At the r2SCAN meta-GGA level, Mg2Hg3Zn2SbTe6 in P1 (widely separated impurity pair) shows a lattice constant a of 8.900 Å, a lattice constant b of 10.23 Å, a lattice constant c of 11.94 Å and a shortest distance between the two Sb atoms of 6.308 Å.
At the r2SCAN meta-GGA level, InGaS3 in P6_1 shows a lattice constant a of 6.777 Å and a lattice constant c of 18.06 Å. Experiment gives it a = 6.6, c = 17.9 Å (hexagonal, single crystal, 100 K, single-crystal X-ray diffraction).
According to r2SCAN meta-GGA, Mn substituting for Ge in A15 V3Ge in Pm-3n (1 in 8) has a lattice constant a of 4.722 Å, a mean distance from the doped site to its 12 nearest neighbours of 2.602 Å and a change in volume per atom of -0.911 %.
According to DFT (PBEsol), Co7Ge3 in C2/m has a lattice constant a of 12.47 Å, a lattice constant b of 3.740 Å, a lattice constant c of 4.912 Å, a density of 9.505 g/cm³, a mean distance to the nearest neighbour of 2.345 Å and a β of the conventional cell of 106.0 °.
According to r2SCAN meta-GGA, BaLaFeO4 in I4mm has a lattice constant a of 3.909 Å and a lattice constant c of 13.49 Å.
According to r2SCAN meta-GGA, an oxygen-for-nitrogen substitution (next to 4 In) in In4GaAlN6 in R3 (1 out of 12) has a lattice constant a of 5.902 Å, a lattice constant c of 16.71 Å, a mean distance from the doped site to its 4 nearest neighbours of 2.163 Å and a change in volume per atom of 0.757 %.
At the HSE06 hybrid DFT level, sodium tellurite (Na2TeO3) in P2_1/c shows a lattice constant a of 4.960 Å, a lattice constant b of 10.30 Å and a lattice constant c of 6.885 Å.
According to r2SCAN meta-GGA, Al substituting for B in MoB3 in R-3m (1 in 24) has a lattice constant a of 5.301 Å, a lattice constant c of 9.372 Å, a mean distance from the doped site to its 3 nearest neighbours of 2.001 Å and a change in volume per atom of 3.513 %.
At the r2SCAN meta-GGA level, a chlorine-for-carbon substitution in Hf6CN in P-31c (Cl doping level: 16.7%) shows a lattice constant a of 5.623 Å, a lattice constant c of 10.50 Å, a mean distance from the doped site to its 6 nearest neighbours of 2.451 Å and a change in volume per atom of 1.185 %.
According to DFT (PBEsol), SrTeO4 in C2/c has a lattice constant a of 7.340 Å, a lattice constant b of 11.32 Å, a lattice constant c of 5.005 Å, a density of 5.423 g/cm³, a mean distance to the nearest neighbour of 1.988 Å and a β of the conventional cell of 124.7 °.
According to r2SCAN meta-GGA, ScTe4 in P4/mcc has a lattice constant a of 6.446 Å, a lattice constant c of 7.793 Å, a density of 5.697 g/cm³, a mean distance to the nearest neighbour of 2.910 Å and a shortest distance between two atoms of 2.879 Å.
According to r2SCAN+D3(BJ), a bismuth-for-zirconium substitution (site 1 of 4) in ordered Hf0.2Zr0.8Se1.4Te0.6 in P3m1 (Bi doping level: 25%) has a lattice constant a of 3.848 Å, a lattice constant c of 32.45 Å, a mean distance from the doped site to its 6 nearest neighbours of 2.975 Å and a change in volume per atom of 2.513 %.
According to r2SCAN meta-GGA, a zirconium-for-lanthanum substitution in La2Zn3Al6 in P31m (1 out of 6) has a lattice constant a of 7.714 Å, a lattice constant c of 4.199 Å, a mean distance from the doped site to its 15 nearest neighbours of 3.245 Å and a change in volume per atom of -2.539 %.
At the r2SCAN meta-GGA level, a hafnium-for-yttrium substitution in Sr2YSbO6 in R-3 (Hf doping level: 25%) shows a lattice constant a of 5.860 Å, a lattice constant c of 14.19 Å, a mean distance from the doped site to its 6 nearest neighbours of 2.089 Å and a change in volume per atom of -0.219 %.
According to DFT (PBEsol), L21 Co2FeAl has a lattice constant a of 5.625 Å. As measured, it has a = 5.73 Å (298 K).
According to r2SCAN meta-GGA, Ge substituting for Ga in InGaAs2 in I-42d (10% Ge) has a lattice constant a of 5.920 Å, a lattice constant c of 11.73 Å and a change in volume per atom of 0.936 %.